Simulation summary

SrAg2Si2 [I4/mmm] (+3% biaxial strain in the (001) plane) was studied in PET-MAD-S 1.6 (machine-learned potential), where its lowest optical phonon at the zone centre (negative if imaginary) equals 75.70 cm⁻¹. trigonal B$_{2}$NP [P3m1, no. 156] was studied in DFT (PBE), where its lowest optical phonon at the zone centre (negative if imaginary) equals 275.3 cm⁻¹. Within PBEsol+D3(BJ), klockmannite CuSe [P63/mmc] (started as P63/mmc) (remark: doubtful: it includes the strain energy of another functional's geometry) is found to have a formation energy of -0.01 eV per atom. When it is measured, the formation enthalpy is -39.5 kJ/mol (α, 298.15 K, direct synthesis calorimetry). monoclinic HfO$_{4}$Sn [P2/c, no. 13] (-1.2% biaxial strain in the (010) plane) was studied in DFT (PBE), where its longest distance from Hf to its first shell of neighbours equals 2.117 Å and its strain normal to the (010) plane equals 1.440 %. Within DFT (r2SCAN), monoclinic C$_{2}$Fe$_{3}$Ni$_{3}$ [C2, no. 5] is found to have a magnetic moment of 0.94 μB per atom. ilmenite-type lithium metaarsenate was studied in DFT (PBEsol), where its lattice constant a equals 4.846 Å, its lattice constant c equals 14.22 Å, its density equals 4.472 g/cm³, its mean distance to the nearest neighbour equals 1.871 Å, its shortest distance from As to its first shell of neighbours equals 1.839 Å and its longest distance from As to its first shell of neighbours equals 1.870 Å. In experiments on it, a = 4.808, c = 14.21 Å (diffraction). In experiments on LiAsO3 (C2/c), the density is 3.66 g/cm³ (single crystal, pycnometry). Within DFT (PBEsol), monoclinic Ge$_{3}$Ni$_{5}$ [C2/c, no. 15] (+2% uniaxial strain along [001]) is found to have a lattice constant a of 10.68 Å, a lattice constant b of 6.629 Å, a lattice constant c of 6.411 Å, a density of 8.784 g/cm³, a mean distance to the nearest neighbour of 2.356 Å and a shortest distance from Ni to its first shell of neighbours of 2.327 Å. HfRu2NbO8 [P2/m] was studied in DFT (PBEsol), where its density equals 7.413 g/cm³, its mean distance to the nearest neighbour equals 1.989 Å, its lattice constant a equals 4.644 Å, its lattice constant b equals 3.131 Å, its lattice constant c equals 9.268 Å and its β of the conventional cell equals 90.55 °.